crystal & space group & system & method & remark & result & experimental value \\
\hline
ordered Ga$_{0.5}$Al$_{0.5}$Sb & P3m1 & - & r2SCAN meta-GGA & - & atomic volume 29.2 Å³/atom & - \\
Hf$_2$ZrNbO$_8$ & Pmm2 & ε$_{biax}$ = +2% in the (001) plane & revPBE & - & calculated band gap E$_g$ 0.00 eV & - \\
CdSn3S4 & R-3m & +3% uniaxial strain along [0001], other dimensions held & DFT (PBE) & - & mean distance to the closest neighbouring atom 2.897 Å; d$_{min}$(Cd–first shell) 2.821 Å; largest Cd–ligand distance in the first coordination shell 2.821 Å & - \\
B$_2$PAs & P$\bar{4}$m2 & - & r2SCAN meta-GGA & - & elastic constant C$_{33}$ 324.8 GPa; elastic constant C$_{44}$ 175.2 GPa; Hill-averaged Poisson ratio 0.128; empirical Vickers hardness estimate 23.30 GPa; polycrystalline longitudinal sound velocity 9.293 km/s; transverse acoustic velocity v$_T$ in polycrystalline form 6.068 km/s & - \\
LaAlPb & I4$_1$md & - & DFT (PBE) & - & mean density of states in a window of roughly ±0.2 eV centred on E$_F$ 0.464 states/eV per atom & - \\
W4S7Se & Pm & -2.4% biaxial strain in the (001) plane & MACE-MPA-0+D3(BJ) (machine-learned potential) & - & strain energy per atom 21.22 meV per atom; mean biaxial stress (tension positive) -8.345 GPa & - \\
Pb$_2$CuCdO$_4$ & P4/mmm & pressurized to 6 GPa & DFT (PBE) & doubtful & d$_{min}$(Cd–first shell) 1.969 Å; largest Cd–ligand distance in the first coordination shell 1.969 Å & - \\
Mg$_5$ZnSe$_6$ & Cmmm & - & MACE-MPA-0 (machine-learned potential) & - & atomic volume 20.6 Å³/atom & - \\
InGaTe2 & I222 & - & DFT (PBE) & - & atomic volume 30.9 Å³/atom & - \\
ZrMoC$_2$ & P4/mmm & ε$_{biax}$ = +1.5% in the (001) plane & r2SCAN meta-GGA & - & atomic volume 11.9 Å³/atom & - \\
LaVN2Br2 & Pmm2 & - & PBE+D3(BJ) & - & formation energy from the elements -1.11 eV atom⁻¹ & - \\
HfZr2SnS8 & Cm & - & r²SCAN+D3(BJ) & - & atomic volume 22.8 Å³/atom & - \\
InPbSi & P6$_3$/mmc & pressurized to 1 GPa & r2SCAN meta-GGA & - & a-axis lattice constant 5.153 Å; unit cell dimension c 6.308 Å; density ρ 8.014 g/cm^3; mean distance to the closest neighbouring atom 3.035 Å; d$_{min}$(Pb–first shell) 2.975 Å; largest Pb–ligand distance in the first coordination shell 3.367 Å & - \\
NbVN$_2$ & P$\bar{6}$ & ε$_{biax}$ = +3% in the (0001) plane & DFT (PBEsol) & - & perpendicular strain ε$_⊥$ along the (0001) normal -0.897 % & - \\
Zn$_6$S$_5$Te & Cm & -1% axial strain in the [100] direction & Stillinger-Weber (force field) & - & strain energy per atom 0.584 meV per atom; uniaxial stress (tension positive) -0.882 GPa & - \\
CuFeV2O7 & C2 & - & DFT (PBEsol) & - & mean density of states in a window of roughly ±0.4 eV centred on E$_F$ 0.470 states/eV per atom; spin polarization ratio near the Fermi energy -49.78 %; maximum local spin moment 3.770 Bohr magnetons & - \\
NbCu & P4/mmm & - & r2SCAN meta-GGA & - & bulk modulus B$_0$ 173 GPa & - \\
ordered Zr$_{0.5}$Ti$_{0.5}$Ge & Pmmn & - & DFT (PBEsol) & - & mean density of states in a window of roughly ±0.2 eV centred on E$_F$ 0.403 states/eV per atom & - \\
YNbC2 & R-3m & - & LDA (VWN) & - & N(E$_F$) 0.175 states/eV per atom; average electron speed at the Fermi level 5.088 10⁵ m/s & - \\
HfTi3O8 & P2/m & -1.5% biaxial strain in the (100) plane & HSE06 hybrid DFT & - & calculated lowest direct bandgap 3.760 eV & - \\
CaF$_2$ & P4/mmm & - & vdW-DF & - & formation energy from the elements -4.15 eV atom⁻¹ & CaF2 (Fm-3m): formation enthalpy -290.3 kcal/mol \\
ferroelectric LiTaO$_3$ & R3c & ε$_{biax}$ = -1% in the (0001) plane & PBE0@PBE & - & calculated band gap E$_g$ 6.30 eV & unstrained LiTaO3 (R3c): optical gap 4.64 eV (single crystal, optical absorption) \\
Li2GeTeO6 & R3 & -1% biaxial strain in the (11-20) plane & HSE06@PBE & - & calculated band gap E$_g$ 3.27 eV & unstrained Li2GeTeO6 (R3): band gap 4.65 eV (powder, diffuse reflectance) \\
MgO & Fm$\bar{3}$m & ε$_{biax}$ = +2.4% in the (001) plane & DFT (PBE) & - & lowest zone-center optical phonon frequency (negative if imaginary) 298.0 cm^-1; mean clamped-ion dielectric constant 3.209; directionally averaged long-wavelength refractive index 1.791; linear birefringence (e-ray index minus o-ray index) -0.028 & unstrained MgO (Fm-3m): electronic permittivity 3 (from n squared), refractive index 1.74 (mean index) \\